When Zr3CN (R3m, No. 160) is calculated with PBE, the calculated band gap is 0.0 eV.
We ran BLYP on GaCuS2 (P3m1, No. 156) (remark: without LO-TO splitting) and found that its highest zone-center phonon frequency is 338 cm-1. In experiments on GaCuS2 (chalcopyrite, I-42d), the highest zone-centre phonon is 372 cm⁻¹ (Raman spectroscopy).
We ran r2SCAN on A15 Nb3Rh and found that its phonon-limited resistivity at 300 K is 31 μΩ cm.
When Ga2PN (P-4m2, No. 115) is calculated with PBEsol, the highest zone-centre vibration of the computed cell is 491.3 cm⁻¹ and the energy of mixing from GaP and GaN in the F-43m structure is 236.2 meV/atom.
When PtCu2 (I4/mmm, No. 139) is calculated with PW91, the density of states within about 0.2 eV of the Fermi level is 0.361 states/eV per atom and the mean Fermi velocity is 8.024 10⁵ m/s.
When AlN (aluminum nitride) (-0.75% uniaxial strain along [11-20]) is calculated with MEAM (force field), the energy relative to the unstrained cell is 0.353 meV/atom and the uniaxial stress, positive in tension is -1.477 GPa.
We ran SCAN on GaAlSb2 (P-4m2, No. 115) and found that its volume is 29 Å³/atom.
We ran PBE on rhombohedral germanium monotelluride and found that its volume is 29 Å³/atom. As measured, GeTe (Fm-3m) has a volume of 26.81 Å³/atom (diffraction).
When CsCl-type MgAu is calculated with r2SCAN, the volume is 17 Å³/atom. Experimentally, it has a volume of 17.48 Å³/atom (diffraction).
When wurtzite AlP (P63mc) is calculated with PBEsol, the elastic constant C13 is 45.93 GPa, the elastic constant C33 is 171.9 GPa, the elastic constant C44 is 35.92 GPa, the Poisson's ratio (Hill average) is 0.283, the Vickers hardness (empirical estimate) is 6.655 GPa and the longitudinal speed of sound in a polycrystal is 7.872 km/s. In experiments on AlP (F-43m), the microindentation hardness is 5.5 GPa.
When cubic antiperovskite Ca3NSb is calculated with r2SCAN+rVV10, the volume is 23 Å³/atom. In the lab, it shows a volume of 22.87 Å³/atom (diffraction).
We ran r2SCAN on Au (gold) and found that its density of states within about 0.2 eV of the Fermi level is 0.270 states/eV per atom, its mean Fermi velocity is 14.27 10⁵ m/s, its Drude plasma energy (mean over directions) is 9.139 eV and its resistivity times mean free path, ρλ (mean over directions) is 8.521 10⁻¹⁶ Ω m². When it is measured, the plasma energy is 8.7 eV.